First-principles data

rhombohedral PbLaFe2O6 (space group R32) by PET-OMat-S (machine-learned potential) -> cell volume per atom 12 Å3/atom
orthorhombic PbGe2Se3 (space group Immm) by MACE-MPA-0 (machine-learned potential) (remark: without LO-TO splitting) -> highest Γ-point phonon frequency 158 cm^-1
rhombohedral GaAl (space group R-3m), (0001) plane strained biaxially by -3% by PBE+D4 (remark: doubtful) -> mean carrier speed at the Fermi energy 14.36 10⁵ m/s
monoclinic InGaAlP3 (space group Cm) by PET-MAD-S 1.6 (machine-learned potential) (remark: without LO-TO splitting) -> highest Γ-point phonon frequency 421 cm^-1
trigonal WMoN2 (space group P-3m1) by PET-OMat-S (machine-learned potential) -> bulk modulus K 352 GPa
Al3N2P (space group P3m1) by PET-OMat-S (machine-learned potential) -> stiffness matrix element C44 67.67 GPa, ν_VRH 0.267, Vickers hardness (empirical model) 10.74 GPa, polycrystalline longitudinal elastic wave velocity v_l 8.813 km/s, S-wave velocity of the polycrystalline material 4.968 km/s, Debye temperature Θ_D from the average sound velocity 692.2 K
HfZrN2 (space group P-6m2), -2.25% uniaxial strain along [1-100], other dimensions held by GGA-PBEsol -> mean nearest-neighbour distance 2.223 Å, shortest N–neighbor distance in the first coordination shell 2.216 Å, longest N–neighbour distance in the first coordination sphere 2.268 Å
trigonal VReSTe3 (space group P3m1), under 3 GPa by DFT-LDA -> electronic density of states near the Fermi level (within about 0.2 eV) 0.899 states/eV per atom
PbGe7 (space group P3m1), +3.6% uniaxial strain along [1-100] by r²SCAN -> electronic density of states near the Fermi level (within about 0.2 eV) 0.119 states/eV per atom
rhombohedral InGaS2 (space group R3m) by r²SCAN+D4 -> harmonic average of the effective mass of holes over crystal directions 0.357 m_0
rhombohedral Bi2Te3 (space group R-3m) by PBE+D3(BJ) -> cell volume per atom 34 Å3/atom; vs experiment: volume = 33.87 Å³/atom (diffraction)
monoclinic HfZrO4 (space group Pc), +1% [001] uniaxial strain by GGA-PBE -> calculated minimum direct energy gap 4.157 eV